{"compound": "arsenic(III) selenide", "space_group": "Pnma", "experiment": "As2Se3 (P21/c): volume = 25.62 Å³/atom (diffraction)", "method": "rVV10", "volume [Å³ per atom]": 25.8}
{"compound": "NiAu", "space_group": "P4/nmm", "method": "HSEsol", "remark": "doubtful: the cell isn't fully relaxed", "computed band gap [eV]": 0.00}
{"compound": "N2S3O2", "space_group": "C2/c", "system": "at 6 GPa", "method": "LDA", "volume [Å³ per atom]": 12.7}
{"compound": "Hg4 S1 Se2 Te1", "space_group": "P3m1", "method": "LDA", "energy of formation [eV per atom]": -0.20}